Measurements on SrFeO3 (Pm-3m) find a band gap of 0.0 eV (film, ellipsometry). We ran rVV10 on cubic perovskite SrFeO3 in Pm-3m and found that its theoretical E<sub>gap</sub> is 0.00 eV.